Crystal	Symmetry	Method	Volume [Å³/atom]	experimental value
AlOCl	#59	vdW-DF3-opt2	15	volume 16.71 Å³/atom (diffraction)
C15 LuRh2	Fd-3m	r²SCAN+D4	17	volume 17.04 Å³/atom (diffraction)